Calculated properties

Tm3Pd8Sb4 (thulium palladium antimonide) (Fm-3m, no. 225) | r²SCAN | density: 10.90 g/cm³ | energy above competing phases: 42 meV/atom | states at Fermi level: 0.55 per eV per atom
K2(NO2)(NO3) (Ima2, no. 46), (1 1 0) face | r²SCAN (remark: perhaps lowered by a distortion) | surface energy: 0.26 J/m²
ScFeGe (scandium iron germanide) (P-62m, no. 189) | r2SCAN, for its lowest face | surface energy: 1.55 J/m² | work function: 4.24 eV
ThHf4C5 (thorium hafnium carbide) (R-3m, no. 166) | r²SCAN | shear modulus: 154 GPa | Young's modulus: 373 GPa
Ta3Au2N (tantalum gold nitride) (P4132, no. 213) | r²SCAN | formation energy: -0.54 eV per atom
Ca16Al24Cr3MoO64 (I-4) | r²SCAN | net magnetic moment: 0.00 μB per atom
intermetallic Ca16Mg7ReBi16 (P1, no. 1) | r2SCAN+rVV10 | density: 5.84 g/cm³ | energy above competing phases: 92 meV/atom | cohesive energy: 3.21 eV/atom
Ga2TeS2 (Cc, no. 9) | r2SCAN+rVV10 | shear modulus: 26 GPa | Young's modulus: 64 GPa
bct Fe3B(1 1 0) surface | RPBE | adsorption energy of N by RPBE: 0.06 eV
AgCd2InSe4 (silver cadmium indium selenide) (I-42m, no. 121) | r²SCAN | formation energy: -0.65 eV per atom
LiGaSe2 (Pna21), (010) surface | r²SCAN | ionization potential: 6.31 eV
TiPt8 (I4/mmm), (301) surface, slab: large | r²SCAN | adsorption energy of S by r2SCAN: -1.92 eV
Ca2ZrO4 (calcium zirconium oxide) (Pbam, no. 55), (1 1 1) face, atoms: as cut | G0W0 from r2SCAN, with the vacuum from r2SCAN | ionisation energy by G0W0: 7.14 eV | electron affinity by G0W0: 0.91 eV
bytízite (Cu3SbSe3), (1 1 0) face | r²SCAN (remark: perhaps lowered by a distortion) | surface energy: 0.26 J/m²
Ir2Si (iridium silicide) (Pnma, no. 62), (2 1 0) face | LDA | work function: 5.32 eV
Zr4N3 (C2/m), interstitial C | r²SCAN | binding energy of one added C atom: 2.04 eV | volume that one added C atom takes up: 1.8 Å³ | change of the cell's net moment with one C atom added: 0.00 μB
intermetallic Th5Co2(1 1 -1) surface (C2/c, no. 15), spin-restricted | r²SCAN | surface energy: 1.22 J/m²
defect chalcopyrite ZnGa2Se4 | r2SCAN+rVV10 | calculated band gap: 2.02 eV [observed: band gap = 2.47 eV (powder, 295 K, diffuse reflectance)]
intermetallic ThFeCo4(21-30) surface (P-6m2, no. 187) | r²SCAN | surface energy: 1.91 J/m²
CeFeGe3 (cerium iron germanide) (I4mm, no. 107), neutral Fe vacancy (VFe), iron chemical potential at its upper limit | r²SCAN | formation energy: 0.89 eV
intermetallic La2Cu3 (Cmcm, no. 63) | r²SCAN | density: 6.93 g/cm³ | energy above competing phases: 9 meV/atom | cohesive energy: 4.08 eV/atom | states at Fermi level: 0.72 per eV per atom
AgZn2InTe4 (silver zinc indium telluride) (I-4, no. 82), elements: metals | r²SCAN | energy of the cheapest swap of two unlike atoms: 0.20 eV
LaPd2Si2 (lanthanum palladium silicide) (I4/mmm, no. 139) | r²SCAN | net magnetic moment: 0.00 μB per atom
Ti2NbC2 (titanium niobium carbide) (C2/c, no. 15), single nitrogen impurity atom | PBEsol | heat of solution of N on C's site: -3.53 eV | heat of solution of N on C's site at saturation: 0.36 eV | change of volume by one atom of N on C's site: -1.5 Å³
As3Se2 (C2/m, no. 12) | rev-vdW-DF2 | density: 4.63 g/cm³ | energy above competing phases: 122 meV/atom | states at Fermi level: 0.01 per eV per atom
L12 Ni3Ge (Pm-3m) | r²SCAN | mean surface energy of the equilibrium shape: 1.937 J/m² | flatness of the equilibrium shape: 1 | elongation of the equilibrium shape: 1 | sphericity of the equilibrium shape: 0.93 | formation energy of a 5 nm particle: -0.072 eV per atom
NbCoB2 (Pnma), (102) surface, no spin | PBEsol | surface energy: 3.56 J/m²
Th3Pd4 (R-3), (3-2-12) surface | r2SCAN+rVV10 | surface energy: 1.50 J/m²
BiMn16Si15O48 (P1, no. 1) | r2SCAN+U | density: 4.02 g/cm³ | energy above competing phases: 29 meV/atom
Hf4PdC3 (R-3m) | r²SCAN | bulk modulus: 201 GPa
double perovskite Ca3WO6 | DD-RSH-CAM with spin-orbit coupling | calculated excess of the least direct gap over the band gap by DD-RSH-CAM: 0.19 eV
Ga4SiS4 (Pa-3, no. 205) | r²SCAN | density-of-states mass of the electrons: 2.73 mₑ | density-of-states mass of the holes: 2.15 mₑ | electrons' least distance to the next band, among the states near their edge: 0.00 eV | electron mass in the lightest direction: 0.85 mₑ | electron mass in the heaviest direction: 0.85 mₑ | distance from the electrons' edge to the other spin's: 0.00 eV